Simulation summary

W3Ta (space group Pm-3n, #223)
functional: PBEsol
remark: without LO-TO splitting
ω_max(Γ): 231 cm^-1

ZrPtNiGa (space group P-6m2, #187)
functional: r2SCAN
crystallographic density D_x: 10.83 g/cm³
average nearest-neighbour interatomic distance: 2.577 Å
lattice parameter along the a axis: 4.179 Å
c lattice constant: 8.411 Å
average distance from the Zr site to the atoms in its nearest-neighbour shell: 2.872 Å

TiAgGa (space group Amm2, #38), at the lattice parameters of ScAgGa
functional: r2SCAN
average nearest-neighbour interatomic distance: 2.719 Å
mean Ti-site bond distance (CN = 14): 3.065 Å

RbAgS (space group P63/mmc)
functional: PBEsol
remark: doubtful: the gap is so narrow that the bands may be inverted
electron effective mass: 0.07 mₑ

K2HSeI (space group P21/m, #11)
functional: PBEsol
lowest zone-center optical phonon frequency (negative if imaginary): 31.57 cm^-1
average ε_∞: 3.118
n_∞ (orientational average): 1.766

ZnTeO4 (space group P2/c, #13), biaxial ε_∥ = +3.6%, (010) plane
functional: r2SCAN
cell volume per atom: 11.6 Å3/atom

CdIn4P4Se (space group R3m)
functional: PBEsol
remark: doubtful
Tr(κ_L)/3 at room temperature: 12.74 W/m·K
κ_L along the c axis at room temperature: 8.744 W/m·K

VZr3Ti2N6 (space group P-3m1, #164)
functional: r2SCAN
formation energy: -1.75 eV per atom

Ga2S5 (space group C2/m, #12)
functional: rVV10
m_h* (harmonic average over directions): 0.973 mₑ
isotropic shear modulus μ (Hill approximation): 14.65 GPa
Hill Young's modulus E_H: 36.67 GPa
maximum phonon frequency at Γ (simulation cell): 389.8 cm^-1
Poisson's ratio from the Hill-averaged bulk and shear moduli: 0.252

LiZrPdGa (space group F-43m, #216), at the lattice parameters of LiZrPdAl
functional: r2SCAN
average nearest-neighbour interatomic distance: 2.744 Å
mean Ga-site bond distance (CN = 8): 2.744 Å

BaCaMo2N2 (space group P-4m2, #115)
functional: r2SCAN+SOC
cell volume per atom: 19.1 Å3/atom

Ti4Pt3NiGe4 (space group R3m, #160)
functional: PET-OMat-S (machine-learned potential)
lowest zone-center optical phonon frequency (negative if imaginary): 53.87 cm^-1
Tr(κ_L)/3 at room temperature: 12.74 W/m·K
κ_L perpendicular to c at room temperature: 14.63 W/m·K
κ_L along the c axis at room temperature: 8.975 W/m·K
average lattice thermal conductivity of the isotopically pure crystal at room temperature: 13.05 W/m·K

Zr2Ge (space group P4/nmm)
functional: r2SCAN
remark: without LO-TO splitting
ω_max(Γ): 257 cm^-1

SrRhGe3 (space group I4mm, #107), at a pressure of 5 GPa
functional: SevenNet-0 (machine-learned potential)
cell volume per atom: 19.6 Å3/atom

ScHf2Cu3 (space group P4/mmm, #123)
functional: LDA
DOS within ~0.2 eV of E_F: 1.110 states/eV per atom

Ti2Cr (space group Cmcm, #63), biaxial ε_∥ = -0.5%, (001) plane
functional: HSE06
DOS within ~0.2 eV of E_F: 0.850 states/eV per atom
strain energy: 0.598 meV/atom
mean in-plane stress σ_∥ (positive = tensile): -1.307 GPa

TaPd2Ni (space group P4/mmm, #123)
functional: HSE03
DOS within ~0.2 eV of E_F: 0.699 states/eV per atom
near-E_F spin polarization: 81.35 %
highest spin magnetic moment among all atomic sites: 0.470 Bohr magnetons

ordered Zn0.2Hg0.8Se (space group I-4m2, #119)
functional: PBEsol
compression modulus: 54 GPa

Al4NPSb2 (space group Pm, #6)
functional: LDA
remark: doubtful: it includes the strain energy of another functional's geometry
formation energy: -0.39 eV per atom

Pb4Se2TeS (space group Cm, #8)
functional: r2SCAN
cell volume per atom: 30.0 Å3/atom

YAuTe2 (space group R-3m, #166)
functional: PBEsol
m_h* (harmonic average over directions): 0.289 mₑ
isotropic shear modulus μ (Hill approximation): 6.03 GPa
Hill Young's modulus E_H: 17.20 GPa
Poisson's ratio from the Hill-averaged bulk and shear moduli: 0.425

CaTlO6I (space group P312, #149)
functional: PBEsol+D3
electron effective mass: 0.37 mₑ

BaGe2Br6 (space group C2/m, #12), at the lattice parameters of PbGe2Br6
functional: GW (G0W0@HSE06)
calculated energy band gap: 3.97 eV

AlB2-type CrB2 (space group P6/mmm, #191), strained +0.75% in shear between [1-100] and [11-20]
functional: r2SCAN
DOS within ~0.2 eV of E_F: 0.400 states/eV per atom
Fermi-surface average of v_F: 3.222 10⁵ m/s
near-E_F spin polarization: 68.21 %
highest spin magnetic moment among all atomic sites: 2.079 Bohr magnetons
strain energy: 0.335 meV/atom
shear stress σ_s: 1.796 GPa
experiment: unstrained CrB2 (hexagonal C32 (AlB2-type), P6/mmm): ordered moment = 0.5 μB (single crystal, for Cr, neutron scattering)